First-principles data

LiNi$_2$Sn [Pm$\bar{3}$m, No. 221] / DFT (r2SCAN) / V/N 13.4 A^3/atom; vs observed: LiNi2Sn (Fm-3m): volume 13.25 Å³/atom (diffraction)
HfIr$_6$Sc [P4/mmm, No. 123] / DFT (r2SCAN) / V/N 15.2 A^3/atom
La7Ir2P6 [P-3m1] / DFT-PBEsol / V/N 25.9 A^3/atom
NaAgHgO2 [Cc] / r2SCAN+rVV10 / V/N 15.6 A^3/atom
CoEuGe$_3$ [I4mm, No. 107] / DFT-PBE / V/N 18.5 A^3/atom
B$_2$O$_8$V$_3$ [C2/m, No. 12] / DFT-PBE / V/N 8.5 A^3/atom
F$_6$FeTl [Fm$\bar{3}$m, No. 225] / DFT (r2SCAN) / V/N 17.0 A^3/atom
MnVSiO5 [Cc] / r2SCAN+U / V/N 10.7 A^3/atom
OsRe$_3$Zr$_2$ [P6$_3$/mmc, No. 194] / DFT-PBE / V/N 17.4 A^3/atom
strontium azide [I4$_1$/amd, No. 141] / DFT (r2SCAN) / V/N 15.6 A^3/atom
magnesium silicide [Fm$\bar{3}$m, No. 225] / r2SCAN+rVV10 / V/N 21.1 A^3/atom; vs observed: volume 21.34 Å³/atom (diffraction)
Sc2CoBe2 [Immm] / DFT (r2SCAN) / V/N 14.1 A^3/atom
AgC$_4$CaNa [R3m, No. 160] / DFT (r2SCAN) / V/N 21.8 A^3/atom
Na2LaYS4 [R-3m] / r2SCAN+rVV10 / V/N 23.7 A^3/atom
O$_6$Sb$_2$U [C2/m, No. 12] / r2SCAN+rVV10 / V/N 14.7 A^3/atom; vs observed: volume 14.96 Å³/atom (diffraction)
PbSe$_2$Sn [R$\bar{3}$m, No. 166] / DFT (r2SCAN) / V/N 28.4 A^3/atom